{"compound": "tetragonal AsNbSi", "space_group": "P4/nmm", "method": "r²SCAN", "K0 [GPa]": 160}
{"compound": "triclinic AuF6V", "space_group": "P-1", "method": "r2SCAN+U", "V/N [A^3/atom]": 14.1}
{"compound": "ilmenite-type sodium metabismuthate", "method": "r2SCAN+rVV10", "ΔHf [eV atom⁻¹]": -1.33}
{"compound": "Hf3Rh4", "space_group": "R-3", "method": "r²SCAN", "magnetic moment per atom [μ_B/atom]": 0.00}
{"compound": "trigonal cesium silicofluoride (Cs2SiF6)", "space_group": "P-3m1", "method": "DD-r2SCANH with spin-orbit coupling", "computed band gap [eV]": 13.07}
{"compound": "orthorhombic ClEuO2Pb", "space_group": "Cmcm", "method": "r2SCAN+rVV10", "ΔHf [eV atom⁻¹]": -2.27}
{"compound": "tetragonal Ag2BaC4", "space_group": "P4/mmm", "method": "r2SCAN+rVV10", "modulus of rigidity [GPa]": 16.6, "Young modulus [GPa]": 44}
{"compound": "triclinic Br4CuNa", "space_group": "P-1", "method": "HSE", "computed band gap [eV]": 0.83}
{"compound": "YbTaO4", "space_group": "C2/c", "method": "r²SCAN", "ΔHf [eV atom⁻¹]": -3.37}
{"compound": "tetragonal Cl4CoCs", "space_group": "I41/a", "method": "r2SCAN+U", "max. atomic moment [Bohr magnetons]": 2.87, "magnetisation μ0M [T]": 0.00, "energy of the lowest non-ferromagnetic order relative to the ferromagnetic state [meV per magnetic atom]": -3}
{"compound": "trigonal BiLiTe2", "space_group": "P-3m1", "method": "HSE", "computed Eg^dir [eV]": 1.46}
{"compound": "Tl2Mg(CO3)2", "space_group": "R-3m", "method": "DD-r2SCANH with spin-orbit coupling", "computed band gap [eV]": 5.58}
{"compound": "tetragonal HfPdZr", "space_group": "P4/nmm", "method": "r²SCAN", "modulus of rigidity [GPa]": 54, "Young modulus [GPa]": 142}
{"compound": "KCuHfS3", "space_group": "Cmcm", "method": "r2SCAN+rVV10", "volumetric mass density [g cm⁻³]": 5.01, "formation energy with respect to competing phases [meV/atom]": -91, "atomization energy per atom [eV atom⁻¹]": 4.98}
{"compound": "rhombohedral Be2F13V3", "space_group": "R-3m", "method": "r2SCAN+U", "remark": "the magnetic order is undecided", "magnetic moment per atom [μ_B/atom]": 0.33}
{"compound": "monoclinic ordered Sn0.5Ge0.5S", "space_group": "P21/c", "method": "G0W0@r2SCAN", "G0W0-corrected r2SCAN minimum direct band gap [eV]": 1.91, "energy difference between the lowest direct and fundamental quasiparticle gaps (G₀W₀, r²SCAN starting point) [eV]": 0.12}
{"compound": "trigonal ordered K0.5NaLi0.5BeF4", "space_group": "P-3", "method": "r²SCAN", "ΔHf [eV atom⁻¹]": -3.29}
{"compound": "TiGeO3", "space_group": "C2/m", "method": "GGA-PBE", "volumetric mass density [g cm⁻³]": 3.32, "atomization energy per atom [eV atom⁻¹]": 5.95}
{"compound": "orthorhombic As2PdRb2", "space_group": "Cmcm", "method": "HSE", "computed Eg^dir [eV]": 1.78}
{"compound": "EuIn2As2", "space_group": "P63/mmc", "method": "r2SCAN+rVV10", "V/N [A^3/atom]": 27.3, "expt.": "volume 27.42 Å³/atom (90 K, diffraction)"}
{"compound": "tetragonal O8Pb2Th3", "space_group": "I4/mmm", "method": "r²SCAN", "V/N [A^3/atom]": 16.7}
{"compound": "tetragonal Hf2Pd3", "space_group": "P4/mmm", "system": "compare: mixture", "method": "GGA-PBEsol", "volume V from the PBE functional revised for solids (PBEsol) [A^3/atom]": 17.67, "PBEsol formation enthalpy ΔHf at 0 K [eV atom⁻¹]": -0.665}
{"compound": "monoclinic BaFe2O5Sr", "space_group": "C2", "method": "r2SCAN+rVV10", "V/N [A^3/atom]": 15.1}
{"compound": "hexagonal MgOSZn", "space_group": "P63mc", "method": "r2SCANh", "magnetic moment per atom [μ_B/atom]": 0.00}
{"compound": "monoclinic AgCuF6K", "space_group": "C2/c", "method": "r²SCAN", "V/N [A^3/atom]": 14.7}
{"compound": "BiF5", "space_group": "C2/c", "method": "HSE", "computed Eg^dir [eV]": 3.77}
{"compound": "tetragonal ordered Ba0.5Sr0.5S2", "space_group": "P4/nbm", "method": "r²SCAN", "K0 [GPa]": 49}
{"compound": "monoclinic CrO3Rb2", "space_group": "C2/m", "method": "r2SCAN+U", "computed band gap [eV]": 1.89}
{"compound": "tetragonal F2IKRb", "space_group": "I4/mmm", "method": "HSE", "computed band gap [eV]": 2.10}
{"compound": "monoclinic Mn3O9Sr4", "space_group": "Cm", "method": "r2SCAN+U", "computed Eg^dir [eV]": 1.98}
{"compound": "monoclinic sodium manganese(III) oxide (NaMnO2)", "space_group": "P21/c", "method": "r2SCAN+U", "max. atomic moment [Bohr magnetons]": 3.29, "magnetisation μ0M [T]": 0.00, "energy of the lowest non-ferromagnetic order relative to the ferromagnetic state [meV per magnetic atom]": -7, "expt.": "NaMnO2 (C2/m): ordered moment 2.92 μB (for Mn)"}
{"compound": "tetragonal LiMnO2Rb", "space_group": "I-4m2", "system": "start: HSE06", "method": "DFT (HSE06)", "HSE06 starting-point band gap for G0W0 [eV]": 2.52}